DFT results

Measurements on unstrained ReSSe (alloy, P-1) find an optical gap of 1.39 eV (exciton peak in optical absorption). Calculations on ReSSe (R3m, #160) (in the WSSe lattice) with PBE yield a computed VBM–CBM gap of 0.0 eV.

Calculations on K3NaW2O6 (P-3, #147) with HSE06@PBE yield a computed VBM–CBM gap of 3.2 eV.

Calculations on CsLiSO (P3m1, #156) with r2SCAN0 yield a computed VBM–CBM gap of 2.8 eV.

With HSE06@PBE, we obtain for lead zirconate (PbZrO3) (P4mm, #99) ((001) biaxial strain, ε = -2.25%) a computed VBM–CBM gap of 3.2 eV.

Calculations on La2GeSiO7 (Cm, #8) with HSE06 yield a computed VBM–CBM gap of 6.0 eV.

Experiment gives unstrained Si (phase not stated) a band gap of 1.12 eV (near room temperature). Calculations on R8 silicon (R-3, #148) ((0001) plane strained biaxially by +2%, remaining dimensions unchanged) with r2SCAN yield a computed VBM–CBM gap of 0.2 eV.

With PBE0@PBE, we obtain for MgAlSe2I (P2/m, #10) (remark: doubtful: the k-points may have missed a band edge, or a crossing of bands) a computed VBM–CBM gap of 2.6 eV.

With GW (G0W0@PBEsol), we obtain for LiBaH3 (Pm-3m) a computed VBM–CBM gap of 3.9 eV.